With r2SCAN meta-GGA, we obtain for the (11-20) surface of MgSc2MnO6 [R-3] (5.3 Å film) a VBM depth below vacuum of 6.19 eV. With HLE16, we obtain for the (10-10) surface plane of F6PdTl2 [No. 164] (10.2 Å film) a VBM depth below vacuum of 8.62 eV. With DFT (PBEsol), we obtain for the (010) surface plane of F7SrTa [No. 11] (3.6 Å film) a VBM depth below vacuum of 8.73 eV. Calculations on the (100) surface plane of Al2AsInP2 [No. 119] (4.0 Å film) with BEEF-vdW yield a VBM depth below vacuum of 5.76 eV. With r2SCAN meta-GGA, we obtain for the (11-20) surface of HgZn4Se2Te3 [R3m] (4.2 Å film) a VBM depth below vacuum of 5.70 eV. With HSE06 hybrid DFT, we obtain for the (010) surface plane of RuSeTe [No. 14] (12.3 Å film) a VBM depth below vacuum of 5.12 eV. With DFT-LDA, we obtain for the (010) surface plane of Ga2SeTe2 [No. 9] (10.5 Å film) a VBM depth below vacuum of 5.32 eV. Calculations on a sheet of 3R-WS2 [R3m] (1 layer) with r2SCAN+rVV10 yield a VBM depth below vacuum of 5.94 eV. Experimentally, WS2 (R3m) has an ionisation energy of 5.74 eV (film, 1 layer). Calculations on the (11-20) surface plane of ordered Cs0.5Rb0.5LaO2 [No. 187] (3.7 Å film) with r2SCAN+D4 yield a VBM depth below vacuum of 3.09 eV. Calculations on the (010) surface plane of Be2MgTe3 [No. 9] (6.3 Å film) with r2SCAN+D3(BJ) yield a VBM depth below vacuum of 5.49 eV. Calculations on the (100) surface plane of lanthanum disulphide [No. 62] (12.1 Å film) with HSE06 hybrid DFT yield a VBM depth below vacuum of 4.63 eV. Calculations on the (110) surface plane of cubic ClNaO3 (9.3 Å film) with DFT (PBEsol) yield a VBM depth below vacuum of 6.57 eV. With HSE06 hybrid DFT, we obtain for a (100) slab of F6K2NaSc (about 12 Å thick, with Br for the outermost F) a VBM depth below vacuum of 8.08 eV. Calculations on the (10-11) surface plane of MgN2Zn2 [No. 164] (5.1 Å film) with r2SCAN meta-GGA yield a VBM depth below vacuum of 3.76 eV. With r2SCAN meta-GGA, we obtain for the (010) surface plane of Ag2Cr2S6Sb [No. 12] (5.4 Å film) a VBM depth below vacuum of 5.41 eV. With AM05, we obtain for the (001) surface plane of germanium oxide [No. 12] (6.0 Å film) a VBM depth below vacuum of 8.25 eV. Calculations on the (110) surface plane of F4MgMn [No. 15] (9.2 Å film) with HISS yield a VBM depth below vacuum of 7.98 eV. With TASK, we obtain for the (100) surface plane of BiSe4Tl5 [No. 12] (8.4 Å film) a VBM depth below vacuum of 4.24 eV. Calculations on the (101) surface plane of rubidium hexabromotellurate(IV) [No. 87] (18.6 Å film) with rSCAN yield a VBM depth below vacuum of 6.31 eV. With HSE06 hybrid DFT, we obtain for the (110) surface of Ba2CaFeO6 [Fm-3m] (11.5 Å film) a VBM depth below vacuum of 4.71 eV. With r2SCAN meta-GGA, we obtain for a (100) slab of strontium tellurate (about 8 Å thick, with Se for the outermost O) a VBM depth below vacuum of 6.09 eV. With HSEsol, we obtain for the (100) surface of CaTiF6 [C2/m] (4.1 Å film) a VBM depth below vacuum of 10.59 eV. With r2SCAN meta-GGA, we obtain for the (010) surface plane of ordered Sn0.25Si0.75 [No. 44] (13.2 Å film, hydrogen-capped) a VBM depth below vacuum of 4.42 eV. Calculations on the (010) surface plane of ordered Sc0.4In0.4Ga0.2N [No. 71] (4.6 Å film) with r2SCAN meta-GGA yield a VBM depth below vacuum of 4.31 eV. Calculations on Si substituting for C in a sheet of LiCN4H2O (1 in 4) with r2SCAN meta-GGA (remark: doubtful) yield a VBM depth below vacuum of 5.41 eV. With HSE12, we obtain for the (10-10) surface of Li4BaBi2 [R-3m] (5.6 Å film) (remark: doubtful: the cells may differ in a second way, such as a distortion that only some of them made, so their differences needn't come from the stated change) a VBM depth below vacuum of 3.40 eV. Calculations on the (100) surface of SrO3 [Aea2] (17.6 Å film) with HSE06 hybrid DFT yield a VBM depth below vacuum of 5.16 eV. With DFT (PBEsol), we obtain for the (110) surface plane of LiNaSe2Zn [No. 12] (15.2 Å film) a VBM depth below vacuum of 5.10 eV. Calculations on a 2D sheet of NpO5Se [No. 11] (1 layer) with HSE06+D3(BJ) (remark: doubtful: the result may owe much to the strain of another method's geometry) yield a VBM depth below vacuum of 8.07 eV. With r2SCAN meta-GGA, we obtain for the (001) surface of SrY2F8 [C2] (5.1 Å film) a VBM depth below vacuum of 8.64 eV. Calculations on the (001) surface plane of potassium dichloroiodate(I) [No. 15] (17.3 Å film) with sX-LDA yield a VBM depth below vacuum of 6.99 eV. With HISS, we obtain for the (110) surface plane of m-zirconium oxide (7.3 Å film) a VBM depth below vacuum of 7.66 eV.